Simulation summary

In the lab, unstrained Be (P63/mmc) shows a volume of 8.11 Å³/atom (diffraction). At the r2SCAN+rVV10 level, Be [P63/mmc] (+1.6% biaxial strain in the (0001) plane) shows a volume per atom of 8.2 Å3/atom. At the SevenNet-l3i5 (machine-learned potential) level, Hf2O8SnTi [Immm, no. 71] (+1.5% uniaxial strain along [010]) shows a volume per atom of 12.3 Å3/atom.